DFT results

## monoclinic BeBaSiO4 (#8)
r2SCAN results
volume: 13.7 Å³ per atom

## monoclinic Cu3InY2O6 (#12)
r2SCAN results
volume: 14.8 Å³ per atom

## monoclinic Al2Ag2Mg (#12)
SCAN+rVV10 results
volume: 17.0 Å³ per atom

## trigonal Ta2BaF6 (#162)
LDA results
volume: 14.1 Å³ per atom

## TaWIr6 (P-6m2)
HSE06 results
volume: 14.4 Å³ per atom

## tetragonal In2GeTe (#122), (001) biaxial strain, ε = -0.8%
SG4 results
volume: 31.9 Å³ per atom

## monoclinic PtHfS2Se2 (#12)
optB88-vdW results
volume: 22.2 Å³ per atom

## cubic BNbO4 (#216)
LDA results
volume: 17.9 Å³ per atom
experiment: BNbO4 (I41/amd): volume 8.81 Å³/atom (diffraction)

## rhombohedral GaPdSrBa (#160), at 6 gigapascals
PBEsol results
volume: 23.6 Å³ per atom

## monoclinic InHg2AgSe2S2 (#8)
PBEsol results
volume: 26.2 Å³ per atom

## WC-type NbN
MACE-MPA-0 (machine-learned potential) results
volume: 10.9 Å³ per atom
experiment: volume 10.44 Å³/atom (diffraction)

## orthorhombic RuB2, (010) biaxial strain, ε = +0.5%
PBEsol results
volume: 8.9 Å³ per atom
experiment: unstrained RuB2 (Pmmn): volume 8.97 Å³/atom (diffraction)

## MgHgBeS3 (Imm2), -1.5% biaxial strain in the (001) plane
HSE06 results
volume: 20.3 Å³ per atom

## tetragonal VTiSi (#129)
LDA results
volume: 13.7 Å³ per atom

## trigonal CaSr2Se3 (#164)
WC results
volume: 28.3 Å³ per atom

## cubic HgTe (#216), at 2 gigapascals
PET-OMat-S (machine-learned potential) results
volume: 35.1 Å³ per atom
experiment: HgTe (F-43m) at ambient pressure: volume 33.85 Å³/atom (diffraction)

## hexagonal Al6Ga2Ru (#189)
TM results
volume: 15.6 Å³ per atom

## alpha-B, (0001) biaxial strain, ε = +1.2%
PBEsol results
volume: 7.3 Å³ per atom
experiment: unstrained B (R-3m): volume 7.32 Å³/atom (diffraction)

## AgHTe (P21/m)
vdW-DF3-opt2 results
volume: 20.2 Å³ per atom

## A15 V3Sb
HSE06 results
volume: 14.5 Å³ per atom
experiment: volume 14.71 Å³/atom (diffraction)

## rhombohedral Zn2CdBeS4 (#160), (0001) biaxial strain, ε = -3%
PBEsol results
volume: 18.4 Å³ per atom

## rhombohedral IrFrF6 (#148)
BEEF-vdW results
volume: 20.2 Å³ per atom

## NbTaSi2C4 (P3m1), -1.6% uniaxial strain along [11-20]
PET-OMAD-S (machine-learned potential) results
volume: 12.1 Å³ per atom

## hexagonal Li3As (#194)
PET-OMAD-S (machine-learned potential) results
volume: 15.7 Å³ per atom
experiment: volume 16.27 Å³/atom (diffraction)

## tetragonal Zn2MgO3 (#119), at 8 gigapascals
PBEsol results
volume: 11.2 Å³ per atom

## RaTiO3 (Pm-3m)
PBEsol results
volume: 13.0 Å³ per atom

## rhombohedral BiOsBa2O6 (#148)
PBEsol results
remark: not the ground state
volume: 15.1 Å³ per atom

## rhombohedral ordered Cd0.25Zn0.75S (#160), at 3 gigapascals
PBEsol results
volume: 19.7 Å³ per atom

## Nb2Ni3RhAl6 (I4mm), at 20 GPa
HSE06 results
volume: 12.3 Å³ per atom

## zincblende Si0.5Ge0.5 (#216), (111) biaxial strain, ε = +3.6%
GFN1-xTB (tight binding) results
volume: 24.4 Å³ per atom

## cubic Pd7Co (#225)
TM results
volume: 14.3 Å³ per atom

## Cd3Zn2SeTe4 (R3m)
Stillinger-Weber (force field) results
volume: 30.4 Å³ per atom